Computed values

| formula | symmetry | case | method | remark | result | experiment |
|---|---|---|---|---|---|---|
| trigonal Ti₄CrSn₃ | P3̄1m | - | DFT-r2SCAN | - | total magnetic moment per atom 0.1 Bohr magnetons per atom | - |
| Ag₃Cu/Ag(111) at 400 °C and 10000 Pa | - | - | VASP (RPBE) | - | lowest swap energy with the first subsurface layer -0.12 eV; activation energy for O + H 0.79 eV; log10(cleaning time/s) -0.56 | - |
| cubic LaPt(2 1 1) | Pm3̄m | - | DFT-r2SCAN | - | E_surf 0.8 J/m² | - |
| monoclinic Li₂PdO₃ | C2/m | - | DFT-HSE06 | - | theoretical minimum vertical gap between the valence and conduction bands 3.40 eV | band gap = 2.29 eV (UV-vis diffuse reflectance) |
| TbAl2 | Fd-3m | interstitial H | BEEF-vdW | 4f moments left out | interstitial hydrogen binding energy -0.28 eV; relaxation volume Ω_rel of an interstitial hydrogen atom 3.0 Å³; total magnetic moment of the cell with one extra H atom relative to the pristine cell 0.00 μB | - |
| monoclinic BiICl₂ | C2/m | - | DFT-r2SCAN | - | maximum eigenvalue of the hole effective-mass tensor 1.66 m_0; energy separation between the highest and second-highest valence bands at the VBM k-point 0.32 eV; smallest vertical gap to the next band up among states near the conduction band edge 0.37 eV; smallest energy separation to the next band among states near the valence band maximum 0.02 eV | - |
| orthorhombic BOF | Pca2₁ | - | r²SCAN+D4 | - | mass density 2.75 g/cm3; signed distance to the hull of all other phases (positive above) -15 meV per atom | - |
| tetragonal Ba₂RhTaO₆ | P4/mmm | - | DFT-r2SCAN | - | bulk modulus 176 GPa | - |
| tetragonal VReSi₄ | P4/mmm | - | DFT-PBEsol | - | total magnetic moment per atom 0.0 Bohr magnetons per atom | - |
| monoclinic LaAl₄C₃N | Cm | - | DFT-r2SCAN | - | mass density 4.39 g/cm3; signed distance to the hull of all other phases (positive above) -2 meV per atom; cohesive energy per atom 5.70 eV/atom | - |
| triclinic Rb₂K₂In₂O₃ | P1̄ | - | optB86b-vdW | - | volume 25 A^3/atom | - |
| tetragonal NaPa₄ | P4/nmm | - | DFT-r2SCAN | - | volume 27 A^3/atom | - |
| Ge: the Ge(001) surface with 3 O and 2 H added, structure 2e780b | - | - | Our DFT code (PBEsol) | - | total energy change from the initial state 0.53 eV | - |
| monoclinic CaCeBi₂O₆ | Pm | - | DFT-r2SCAN | - | volume 18 A^3/atom | - |
| LiScSb | F-43m | (311) surface | DFT-r2SCAN | - | E_surf 0.2 J/m² | - |
| orthorhombic Dy₂S₃ | Pnma | - | DFT-r2SCAN | - | formation enthalpy -2.4 eV/atom | - |